Transverse speed of sound, by material and method

hcp Tb
- expt.: 1.7 km/s
- calculated, DFT (r2SCAN): 1.81 km/s

CaGeO3 (P-1)
- expt.: 3.31 km/s (wollastonite)
- calculated, r2SCAN, from the elastic constants: 3.01 km/s
- calculated, DFT (r2SCAN): 3.01 km/s

zinc-blende InAs
- expt.: 2.35 km/s
- calculated, DFT (PBE): 2.179 km/s
- calculated, DFT (PBEsol): 2.173 km/s
- calculated, DFT-LDA: 2.21 km/s

bcc Mo
- expt.: 3510 m/s, or 3.51 km/s
- expt.: 3505 m/s, or 3.505 km/s (293 K)
- calculated, DFT (PBE): 3.436 km/s
- calculated, DFT (r2SCAN): 3.519 km/s
- calculated, DFT (PBEsol): 3.49 km/s

rock-salt TiN
- expt.: 5.72 km/s (Brillouin scattering)
- calculated, DFT-LDA: 6.143 km/s
- calculated, DFT (r2SCAN): 6.094 km/s
- calculated, DFT (PBE): 5.9 km/s

KF (Fm-3m)
- expt.: 2.549 km/s (rock salt, 300 K, Hill average of single-crystal constants, ultrasonic pulse)
- expt.: 2.55 km/s (rock salt, polycrystal)
- calculated, DFT (PBEsol): 2.659 km/s
- calculated, DFT (r2SCAN): 2.66 km/s
- calculated, DFT (PBE): 2.633 km/s

perovskite YFeO3
- expt.: 4.1 km/s (single crystal, 298 K)
- expt.: 4000 m/s, or 4 km/s
- calculated, r2SCAN+U: 4.01 km/s

cubic NaClO3
- expt.: 2.358 km/s (cubic, 298 K, Hill average of single-crystal constants, ultrasonic pulse)
- expt.: 2.337 km/s (cubic, 298 K, Hill average of single-crystal constants, resonance)
- calculated, DFT (r2SCAN): 2.49 km/s

CaMoO4 (I41/a)
- expt.: 3.06 km/s (293 K, Hill average from single-crystal elastic constants)
- expt.: 3.066 km/s (tetragonal, single crystal, 298 K, Hill average of single-crystal constants, adiabatic, ultrasonic pulse)
- calculated, DFT-LDA: 2.896 km/s
- calculated, PET-OMat-S+D3(BJ) (machine-learned potential): 2.877 km/s

bcc Rb
- expt.: 770 m/s, or 0.77 km/s (bcc)
- calculated, DFT (r2SCAN): 0.79 km/s

Cr2AlC MAX phase (P63/mmc)
- expt.: 4.45 km/s (polycrystal, ultrasonic speeds of sound)
- calculated, DFT (r2SCAN): 5.04 km/s
- calculated, hybrid DFT (HSE06): 5.431 km/s
- calculated, DFT (PBEsol): 5.15 km/s

rutile-type SiO2
- expt.: 7.16 km/s (stishovite, 300 K)
- calculated, DFT-LDA: 7.144 km/s
- calculated, DFT (PBEsol): 7.068 km/s
- calculated, DFT (r2SCAN): 7.283 km/s

diamond-cubic Ge
- expt.: 3.2 km/s (cubic)
- expt.: 3.207 km/s (cubic, 0 K)
- calculated, DFT (r2SCAN): 3.23 km/s
- calculated, DFT-LDA: 3.144 km/s
- calculated, DFT (PBE): 2.959 km/s

wurtzite ZnO (P63mc)
- expt.: 3 km/s
- expt.: 2.72 km/s
- expt.: 2945 m/s, or 2.945 km/s (single crystal, thickness shear mode)
- calculated, revTPSS: 2.46 km/s
- calculated, DFT (PBEsol): 2.654 km/s
- calculated, DFT (PBE): 2.744 km/s

AgInTe2 (I-42d)
- expt.: 1.5 km/s (at room temperature, by ultrasonic pulse-echo, on a polycrystal)
- expt.: 1.504 km/s (polycrystal, 295 K, ultrasonic pulse-echo)
- expt.: 1.516 km/s (diamond-like, ceramic, ultrasonic resonance interference)
- calculated, DFT (r2SCAN): 1.566 km/s
- calculated, DFT (PBE): 1.54 km/s
- calculated, DFT (PBEsol): 1.551 km/s

calcite-type FeBO3 (R-3c)
- expt.: 5.186 km/s (trigonal, 298 K, Hill average from measured single-crystal stiffnesses, Brillouin scattering)
- calculated, r2SCAN+U: 4.95 km/s